Q: What does RPBE give for R8 Si?
A: The mean atomic volume is 18.7 Å3/atom.
When Si (Fd-3m) is measured, the volume is 20.02 Å³/atom (298 K, diffraction).

Q: What does DFT-PBEsol give for monoclinic ordered NiGe₀.₁₂₅Si₀.₈₇₅ [Pm] (+1.5% biaxial strain in the (100) plane)?
A: The mean atomic volume is 12.1 Å3/atom.

Q: What does PBE+D3 give for tetragonal InBi [P4/nmm]?
A: The mean atomic volume is 30.6 Å3/atom.
As measured, it has a volume of 29.88 Å³/atom (diffraction).

Q: What does rigid-ion Morse (force field) give for tetragonal NiO [P4₂/mmc] (-2% uniaxial strain along [100])?
A: The mean atomic volume is 11.6 Å3/atom.
Measurements on unstrained NiO (Fm-3m) find a volume of 9.11 Å³/atom (diffraction).

Task: estimate the GFN1-xTB (tight binding) result for WTi2SnS8 [C2/m] (-1% uniaxial strain along [001]).
Answer: mean atomic volume 18.5 Å3/atom

Task: estimate the DFT (LDA) result for GeSb2S4 [R3m] (-2.4% biaxial strain in the (0001) plane).
Answer: mean atomic volume 21.1 Å3/atom

Q: What does DFT-PBE give for Sr2CrMoO8 [I-4m2] (remark: doubtful)?
A: The mean atomic volume is 16.7 Å3/atom.

Task: estimate the DFT-PBE result for L12 Fe₃Ga.
Answer: mean atomic volume 12.2 Å3/atom
In experiments on it, the volume is 12.67 Å³/atom (diffraction).

Task: estimate the DFT-PBE result for cubic MgEr₄Co [F4̄3m].
Answer: mean atomic volume 25.1 Å3/atom

Q: What does DFT-PBE give for α-Si₃N₄ (at 6 GPa)?
A: The mean atomic volume is 10.5 Å3/atom.
When Si3N4 (P31c) at ambient pressure is measured, the volume is 10.49 Å³/atom (diffraction).

Task: estimate the rigid-ion Morse (force field) result for rhombohedral Mg₂TiGeO₆ [R3] (+0.5% biaxial strain in the (0001) plane).
Answer: mean atomic volume 10.3 Å3/atom

Task: estimate the WC result for trigonal InBP₂ [P3m1].
Answer: mean atomic volume 17.7 Å3/atom

Q: What does GFN1-xTB (tight binding) give for monoclinic ordered GaP₀.₅As₀.₅ [Cm]?
A: The mean atomic volume is 24.4 Å3/atom.

Task: estimate the PET-OMat-S (machine-learned potential) result for Zr4Mo5Fe3 [C2/m] (+2% uniaxial strain along [010]).
Answer: mean atomic volume 16.8 Å3/atom

Q: What does PET-OMat-S (machine-learned potential) give for defect chalcopyrite ZnAl₂Se₄ (-1% uniaxial strain along [001])?
A: The mean atomic volume is 24.8 Å3/atom.
Measurements on unstrained ZnAl2Se4 (I-4) find a volume of 23.58 Å³/atom (diffraction).

Task: estimate the DFT-PBEsol result for hcp Cu (at 3 GPa).
Answer: mean atomic volume 11.2 Å3/atom
Measurements on Cu (Fm-3m) at ambient pressure find a volume of 11.81 Å³/atom (diffraction).

Task: estimate the DFT-PBEsol result for rhombohedral Al₂NP [R3m] (+1.2% biaxial strain in the (0001) plane).
Answer: mean atomic volume 15.2 Å3/atom

Task: estimate the DFT-PBEsol result for Ga2GeSiO7 [Cm].
Answer: mean atomic volume 11.0 Å3/atom

Q: What does DFT-PBE give for MgZn2O3 [P21/m]?
A: The mean atomic volume is 10.0 Å3/atom.

Q: What does DFT-PBEsol give for PbSnHfTiO6 [F-43m] (at 9 GPa)?
A: The mean atomic volume is 12.4 Å3/atom.

Task: estimate the DFT-PBEsol result for Zr3TiSi4 [Pm].
Answer: mean atomic volume 16.7 Å3/atom

Q: What does SevenNet-l3i5 (machine-learned potential) give for Ag2CdMg [P4/mmm] (remark: doubtful: it relaxed to a cell whose proportions differ from the given one's by over 8%)?
A: The mean atomic volume is 19.1 Å3/atom.
In the lab, Ag2CdMg (Fm-3m) shows a volume of 18.29 Å³/atom (diffraction).

Task: estimate the MS2 result for CsCl-type ZrRu (at 10 GPa).
Answer: mean atomic volume 16.3 Å3/atom
When ZrRu (Pm-3m) at ambient pressure is measured, the volume is 17.21 Å³/atom (diffraction).

Q: What does MACE-MPA-0 (machine-learned potential) give for tetragonal HfTaO₄ [P4̄m2]?
A: The mean atomic volume is 10.9 Å3/atom.

Task: estimate the DFT (r2SCAN) result for orthorhombic TiMoSi₂ [Pmm2] (+1.5% biaxial strain in the (001) plane).
Answer: mean atomic volume 14.7 Å3/atom

Task: estimate the DFT-PBEsol result for cubic Ba₂ZrSnO₆ [Fm3̄m] (at 2 GPa).
Answer: mean atomic volume 14.1 Å3/atom

Q: What does PET-OMat-S (machine-learned potential) give for tetragonal LaCuOS [P4/nmm] (+0.5% biaxial strain in the (110) plane)?
A: The mean atomic volume is 17.1 Å3/atom.
When unstrained LaCuOS (P4/nmm) is measured, the volume is 17.00 Å³/atom (diffraction).

Q: What does MACE-MPA-0 (machine-learned potential) give for orthorhombic Pt₁₀AuAlP₂ [Pmmm] (+2.25% biaxial strain in the (001) plane)?
A: The mean atomic volume is 15.7 Å3/atom.

Task: estimate the DFT (r2SCAN) result for tetragonal AgZn [P4/mmm].
Answer: mean atomic volume 15.5 Å3/atom
Measurements on AgZn (Pm-3m) find a volume of 15.72 Å³/atom (diffraction).

Q: What does PET-MAD-S 1.6 (machine-learned potential) give for tetragonal NaLi₂CuTiSe₄ [P4̄2m] (-3% biaxial strain in the (001) plane)?
A: The mean atomic volume is 23.6 Å3/atom.

Task: estimate the DFT-PBE result for rock-salt TiC [Fm-3m].
Answer: mean atomic volume 10.2 Å3/atom
Experimentally, TiC (Fm-3m) has a volume of 10.13 Å³/atom (diffraction).

Task: estimate the DFT (r2SCAN) result for Ta2ZrN3 [P-62m].
Answer: mean atomic volume 11.8 Å3/atom